Calculated properties

DFT-PBEsol predicts that Hf8V (I4/mmm) has a mean atomic volume of 20 A^3/atom.

DFT-r2SCAN gives ZrGeSiN4 (No. 74) (+1% biaxial strain in the (001) plane) a mean atomic volume of 11 A^3/atom.

optB88-vdW predicts that Ti2CoPd (No. 123) has a mean atomic volume of 14 A^3/atom.

r2SCAN+rVV10 predicts that LaYMn4Si4 (No. 65) has a mean atomic volume of 16 A^3/atom.

DFT-PBEsol gives YLuO3 (No. 62) (-1.5% biaxial strain in the (100) plane) a mean atomic volume of 13 A^3/atom.

rigid-ion Morse (force field) gives 2H-CuAlO2 (P63/mmc) (+0.8% uniaxial strain along [11-20]) a mean atomic volume of 10 A^3/atom. As measured, unstrained CuAlO2 (P63/mmc) has a volume of 9.99 Å³/atom (diffraction).

DFT-r2SCAN predicts that PbSn2HgTe4 (Imma) (Imma order with 62% unlike pairs) has a mean atomic volume of 32 A^3/atom.

WC gives trigonal barium silicide (No. 164) a mean atomic volume of 25 A^3/atom. In experiments on it, the volume is 25.20 Å³/atom (diffraction).

DFT-r2SCAN gives Mg2Au3Ag4 (C2/m) (at 20 GPa) a mean atomic volume of 15 A^3/atom.

BEEF-vdW gives Cs2CuAuC4 (No. 123) a mean atomic volume of 31 A^3/atom.

DFT-PBEsol predicts that B6NP5 (No. 25) (-3% biaxial strain in the (001) plane) has a mean atomic volume of 10 A^3/atom.

r2SCAN+D3(BJ) predicts that VPtSe2Te2 (No. 156) has a mean atomic volume of 23 A^3/atom.

rVV10 predicts that C6H15Cl3CuN2O (Pna21) (at 1 GPa) has a mean atomic volume of 9 A^3/atom. In experiments on C6H15Cl3CuN2O (Pna21) at ambient pressure, the volume is 9.76 Å³/atom (93 K, diffraction).

DFT-PBEsol gives NbTe (P63/mmc) (+2% biaxial strain in the (11-20) plane) a mean atomic volume of 23 A^3/atom.

r2SCAN+D4 gives CsBe4Bi3 (No. 123) a mean atomic volume of 25 A^3/atom.

DFT-PBEsol gives Ta8Ru3In (P4/mmm) a mean atomic volume of 17 A^3/atom.